Computed values

1. AlCd3InO6 [#160], P = 10 GPa: PET-OMAD-S (machine-learned potential) volume 13 Å^3/atom
2. N2OSiTi [#8]: MACE-MPA-0 (machine-learned potential) GH 56.48 GPa, VRH-averaged elastic modulus E 142.0 GPa, Poisson's ratio (Voigt–Reuss–Hill average) 0.257, vL (polycrystal) 7.564 km/s, transverse acoustic velocity vT in polycrystalline form 4.326 km/s, Debye temperature ΘD from the average sound velocity 605.5 K
3. GaLaO4Sr [#107]: DFT-LDA theoretical bandgap 3.3 eV
4. Cd2HgS2Se [#156], +0.8% isotropic strain within the (0001) plane: DFT (PBE) (remark: without LO-TO splitting) ω_max(Γ) 265 cm-1
5. O5STi [#62], -1.6% isotropic strain within the (001) plane: r2SCAN meta-GGA (remark: doubtful) direction-averaged hole mass mh (harmonic mean) 1.425 m0
6. S8Ti3Zr [#21]: SevenNet-l3i5 (machine-learned potential) (remark: without LO-TO splitting) ω_max(Γ) 419 cm-1
7. BP [#42]: rev-vdW-DF2 volume 16 Å^3/atom [expt.: BP (F-43m): volume = 11.77 Å³/atom (diffraction)]
8. VNbO4 [P-4m2]: SCAN D(E) averaged from about 0.2 eV below to about 0.2 eV above EF 0.049 states/eV per atom, near-EF spin polarization 69.67 %, largest local magnetic moment (spin contribution) 1.812 Bohr magnetons
9. B11 AuTi: DFT-LDA D(E) averaged from about 0.2 eV below to about 0.2 eV above EF 0.501 states/eV per atom, Fermi velocity averaged over the Fermi surface 4.423 10⁵ m/s
10. Ni [#225]: DFT (PBEsol) elastic constant C12 185.6 GPa, elastic constant C44 152.3 GPa, largest local magnetic moment (spin contribution) 0.708 Bohr magnetons, Poisson's ratio (Voigt–Reuss–Hill average) 0.293, vL (polycrystal) 6.370 km/s, transverse acoustic velocity vT in polycrystalline form 3.446 km/s [expt.: C12 = 151 GPa, C44 = 124.7 GPa (fcc), ordered moment = 0.62 μB (for Ni, neutron scattering), Poisson's ratio = 0.306 (hard temper), longitudinal speed of sound = 5.63 km/s (polycrystal, 293 K), transverse speed of sound = 2929 m/s (293 K, unmagnetized, soft)]
11. AlO4Ta [#115]: r2SCAN meta-GGA theoretical Eg (direct) 3.610 eV
12. Bi3I3Sb4 [#12]: DFT (PBE) theoretical density 6.550 g/cm³, average nearest-neighbour interatomic distance 3.063 angstrom, cell parameter a 24.47 angstrom, cell length b 4.105 angstrom, length of lattice vector c 7.934 angstrom, conventional-cell β 108.0 deg
13. As6Ga8PSb [#25], +1% isotropic strain within the (001) plane: DFT (PBEsol) (remark: doubtful: the gap is so narrow that the bands may be inverted) CBM effective mass 0.02 m0
14. HgO [#154], +1.5% isotropic strain within the (0001) plane: DFT-LDA energy difference ΔE with respect to the unstrained lattice 1.281 meV atom⁻¹, average of the two in-plane principal stresses (tension taken as positive) 0.869 GPa
15. wurtzite MgTe [P63mc], +1.6% biaxial strain in the (11-20) plane: DFT (PBE) theoretical Eg (direct) 2.188 eV [expt.: unstrained MgTe (β, wurtzite, P63mc): band gap = 3.49 eV (direct)]
16. CuIr [#166], relaxed from C2/m: PET-OMat-S (machine-learned potential) volume 13 Å^3/atom
17. Fe2CoAu [P4/mmm], -3% biaxial strain in the (110) plane: SevenNet-l3i5 (machine-learned potential) (remark: doubtful: it relaxed to a cell whose proportions differ from the given one's by over 8%) volume 13 Å^3/atom
18. bcc Ba: r2SCAN meta-GGA bulk modulus B 8 GPa [expt.: bulk modulus = 9.3 GPa (quoted experiment)]
19. FeLiNbO4 [#74]: DFT (PBE) D(E) averaged from about 0.4 eV below to about 0.4 eV above EF 0.344 states/eV per atom, near-EF spin polarization -86.26 %, largest local magnetic moment (spin contribution) 3.570 Bohr magnetons
20. Cs2LiO4V [#36], -1% isotropic strain within the (001) plane: PBE+U (remark: doubtful) direction-averaged hole mass mh (harmonic mean) 4.059 m0
21. Be [#194], +1.6% biaxial (0001) strain at constant perpendicular cell length: PET-OMAD-S (machine-learned potential) (remark: without LO-TO splitting) ω_max(Γ) 681 cm-1
22. Te4V3 [#12], at the lattice parameters of V3Se4: DFT-LDA D(E) averaged from about 0.2 eV below to about 0.2 eV above EF 0.716 states/eV per atom
23. AsGa3NP [#156]: PET-OMat-S (machine-learned potential) softest optical mode frequency at q = 0 (negative if unstable) 56.86 cm-1
24. Ba2FeTeO6 [P4/mmm], P4/mmm order with 33% unlike pairs: DFT (PBEsol) theoretical bandgap 0.0 eV